* thortveitite-type Cd2As2O7: HSE06 hybrid DFT calculated bandgap 3.4 eV
* cubic Ti2C, -2% biaxial strain in the (001) plane: DFT-LDA calculated bandgap 0.0 eV
* Ge2CO2 (I-4m2, #119), -3% biaxial strain in the (001) plane, other dimensions held: HSE06@PBE calculated bandgap 2.9 eV
* V2NbN3 (P-3m1, #164), on the lattice of Ti2NbN3: DFT (PBE) calculated bandgap 0.0 eV
* AgAuO (Cmme, #67), +2.4% uniaxial strain along [100], other dimensions held: PBE+D3(BJ) calculated bandgap 0.5 eV
* TiSiO4 (P2, #3): PBEsol+U calculated bandgap 4.3 eV
* W3MoS8 (Imm2, #44), +2.25% shear strain between [100] and [010]: GFN1-xTB (tight binding) calculated bandgap 1.8 eV [expt.: Mo0.25W0.75S2 (alloy, P63/mmc): band gap 2.27 eV (1 layer, 300 K, scanning tunnelling spectroscopy)]
* Tl2As2SnS6 (P-3, #147), -1.2% biaxial strain in the (0001) plane: HSE06@PBE calculated bandgap 1.8 eV [expt.: unstrained Tl2As2SnS6 (P-3): band gap 1.68 eV (powder, diffuse reflectance)]
* In3BN4 (P3m1): GW (G₀W₀@PBEsol) calculated bandgap 0.7 eV
* TiPtS4 (P2/m, #10), on the lattice of CrPtS4: RPBE calculated bandgap 0.0 eV
* cubic perovskite LiBaF3: r2SCAN+D3(BJ) calculated bandgap 7.3 eV [expt.: optical gap 10.08 eV (single crystal, VUV absorption edge)]
* TiTaWMo (Cmm2): WC calculated bandgap 0.0 eV